{"formula": "tetragonal K3H2F", "sg": "I4/mmm, No. 139", "xc": "HSE06", "theoretical direct band gap [eV]": 5.149, "hole effective mass (harmonic mean over directions) [m0]": 1.467, "Hill-averaged shear modulus G_H [GPa]": 13.05, "Hill Young's modulus E_H [GPa]": 31.72, "elastic stiffness c11 [GPa]": 35.53, "elastic stiffness c12 [GPa]": 11.77}
{"formula": "B-niobium(V) oxide", "sg": "C2/c, No. 15", "xc": "sX-LDA", "theoretical direct band gap [eV]": 4.087, "lab value": "Nb2O5 (orthorhombic T-phase, Pbam): band gap = 3.42 eV (powder, UV-vis spectroscopy)"}